Calculated properties

tetragonal sodium indium gallium telluride Na2InGaTe4 [No. 82]
functional: DD-r²SCANH with spin-orbit coupling
calculated band-gap energy: 2.52 eV

monoclinic lanthanum cadmium iodide LaCd2I7 [No. 12]
functional: HSE06+D3
calculated band-gap energy: 2.66 eV

hexagonal lanthanum gallium bromide La2Ga2Br [No. 194]
functional: r²SCAN+rVV10
calculated band-gap energy: 0.00 eV

hexagonal RhBO3 [No. 182]
functional: DD-r²SCANH with spin-orbit coupling
calculated band-gap energy: 2.71 eV

Ca3BN3 [P4/mmm]
functional: HSE06 hybrid DFT
calculated band-gap energy: 1.43 eV

monoclinic BaSn4O2(BO3)2 [No. 15]
functional: HSE06 hybrid DFT
calculated band-gap energy: 1.85 eV

CuSCN [P63mc]
functional: DD-r²SCANH with spin-orbit coupling
calculated band-gap energy: 3.78 eV
experiment: band gap 3.6 eV

trigonal LiSi(CN2)N [No. 156]
functional: HSE06 hybrid DFT
calculated band-gap energy: 3.16 eV